| crystal | space group | system | functional | remark | result | measured |
|---|---|---|---|---|---|---|
| NbMoAs2 | P21/m | - | PBE | - | volume 17 Å³ per atom | - |
| hexagonal ZrTi2 (11-20) surface | No. 187 | 4.7 Å thick layer | PBEsol | - | density of states within about 0.2 eV of the Fermi level 1.712 states/eV per atom | - |
| Mg4AsBrCl4 | Amm2 | - | LDA | - | formation energy -1.5 eV per atom | - |
| 3R-WS2 | No. 160 | - | PBE+D3(BJ) | - | volume 17 Å³ per atom | volume = 17.74 Å³/atom (diffraction) |
| tetragonal RuAl2 | No. 123 | Sn_Al, sublattice concentration 1/16 | PBEsol | doubtful | substitution energy 0.8 eV | - |
| rhombohedral InScO3 (11-20) surface | No. 161 | 10.9 Å thick layer | LDA | - | electron affinity 4.9 eV | - |
| Ba4Cl5F3 | Pm | - | PBEsol | - | volume 25 Å³ per atom | - |
| hexagonal TaCrC2 (11-20) surface | No. 187 | 7.2 Å thick layer | PBE | doubtful | mean distance to the nearest neighbour 2.010 Å; distance between the film's outermost nuclei 5.948 Å; shortest distance between two atoms 1.976 Å | - |
| monoclinic CdZn3S3Se | No. 8 | Sb_Se, biaxially strained by +1.6% in the ordered crystal's own (001) plane, 1 out of 4 | vdW-DF-cx | - | calculated widest gap near the Fermi level 0.736 eV; calculated gap between filled and empty levels 0.000 eV | - |
| antifluorite Ir2P | - | Sb_P, sublattice concentration 1/8 | r²SCAN | - | density of states within about 0.4 eV of the Fermi level 0.320 states/eV per atom | - |
| tetragonal MoFe2Al | No. 139 | Al_Mo×, 32-atom supercell, referenced to the pure elements | SevenNet-l3i5 (machine-learned potential) | doubtful | formation energy -1.0 eV | - |
| trigonal WTaSe3Te | No. 156 | Sb_W, sublattice concentration 1/4 | LDA | - | density of states within about 0.4 eV of the Fermi level 0.586 states/eV per atom | - |
| cubic In3GaN4 | No. 215 | - | PBEsol | - | volume 14 Å³ per atom | - |
| rutile GeO2 | P42/mnm | (100) surface, 8.9 Å film | PBE0@PBE | - | calculated smallest direct gap 4.801 eV | bulk GeO2 (rutile, P42/mnm): band gap = 4.68 eV (10 K, optical absorption) |
| orthorhombic HfSi3O8 | No. 71 | - | r²SCAN | - | density 5.993 g/cm³; mean distance to the nearest neighbour 1.803 Å; lattice constant a 5.685 Å; lattice constant b 6.024 Å; lattice constant c 6.322 Å; mean distance from Hf to its 6 nearest neighbours 2.017 Å | - |
| trigonal ZrTa2C3 (10-10) surface | No. 164 | 11.0 Å thick layer | r²SCAN | - | work function 4.5 eV | - |